## BaFe₂Al₉ (P6/mmm)
r²SCAN results
lattice constant a: 7.924 Å
lattice constant c: 3.955 Å
experiment: a = 8.013, c = 3.934 Å (single crystal, 295 K, single-crystal XRD)

## Fe₂NiTe₂, substitutional vanadium impurity at the Fe site in a sheet, 1 out of 8
GGA-PBEsol results
lattice constant a: 4.544 Å
lattice constant b: 5.960 Å
height between the outermost atoms: 3.873 Å
mean distance from the doped site to its nearest neighbour: 2.046 Å
change in area per atom: 0.243 %

## Nb₆PdGa (Pm-3)
r²SCAN results
lattice constant a: 5.167 Å

## V₅Mo (P-3m1), Hf_V (site 1 of 3), 1 out of 30
r²SCAN results
lattice constant a: 4.276 Å
lattice constant c: 5.252 Å
mean distance from the doped site to its 8 nearest neighbours: 2.727 Å
change in volume per atom: 1.772 %

## Li₂O (Fm-3m)
HSE results
lattice constant a: 4.567 Å
density: 2.084 g/cm³
mean distance to the nearest neighbour: 1.978 Å
mean distance from Li to its 4 nearest neighbours: 1.978 Å
experiment: a = 4.611 Å (anti-fluorite, 298 K), density 2013 kg/m³ (298 K)

## Ti₃TaAl₂N₂ (P3m1)
r²SCAN results
lattice constant a: 2.980 Å
lattice constant c: 13.78 Å

## ZnWO4 (P2/c), Ir substituting for Zn, 1 in 4
r²SCAN results
lattice constant a: 4.652 Å
lattice constant b: 5.710 Å
lattice constant c: 4.986 Å
mean distance from the doped site to its 6 nearest neighbours: 2.066 Å
change in volume per atom: 0.021 %

## SC16 GaAs (Pa-3), Be substituting for Ga, 1 in 32
r²SCAN results
lattice constant a: 6.936 Å
mean distance from the doped site to its 4 nearest neighbours: 2.325 Å
change in volume per atom: -1.107 %

## Mg2Si (Fm-3m), Re substituting for Mg, 1 in 32
r²SCAN results
lattice constant a: 6.305 Å
mean distance from the doped site to its 4 nearest neighbours: 2.525 Å
change in volume per atom: -1.575 %

## zinc blende InSb, Ge_In, 1 out of 16
r²SCAN results
lattice constant a: 6.552 Å
mean distance from the doped site to its 4 nearest neighbours: 2.718 Å
change in volume per atom: -0.252 %

## RhCo5Ni2 (Pmmn)
GGA-PBEsol results
lattice constant a: 4.029 Å
lattice constant b: 10.02 Å
lattice constant c: 4.316 Å
density: 9.819 g/cm³
mean distance to the nearest neighbour: 2.447 Å
shortest distance between two atoms: 2.429 Å

## ordered Mg₂.₅Zn₀.₅Ga (P6₃/mmc), Li_Zn, 1 out of 6
r²SCAN results
lattice constant a: 4.620 Å
lattice constant c: 17.55 Å
mean distance from the doped site to its 5 nearest neighbours: 2.589 Å
change in volume per atom: 0.153 %

## TiV5Pd2 (P-4m2), Sc substituting for Ti, 1 in 4
r²SCAN results
lattice constant a: 4.822 Å
lattice constant c: 4.859 Å
mean distance from the doped site to its 14 nearest neighbours: 2.846 Å
change in volume per atom: 0.896 %

## karrooite (MgTi₂O₅), Pb_Ti, 1 out of 12
HSE results
lattice constant a: 3.741 Å
lattice constant b: 9.790 Å
lattice constant c: 10.07 Å
mean distance from the doped site to its 6 nearest neighbours: 2.133 Å
change in volume per atom: 2.220 %

## L12 AuCu₃, Ir_Cu, 1 out of 24
r²SCAN results
lattice constant a: 3.745 Å
mean distance from the doped site to its 12 nearest neighbours: 2.668 Å
change in volume per atom: 0.680 %

## chalcopyrite MgSiP₂ (I-42d), Zr_Mg, 1 out of 10
r²SCAN results
lattice constant a: 5.723 Å
lattice constant c: 10.22 Å
mean distance from the doped site to its 4 nearest neighbours: 2.577 Å
change in volume per atom: 0.652 %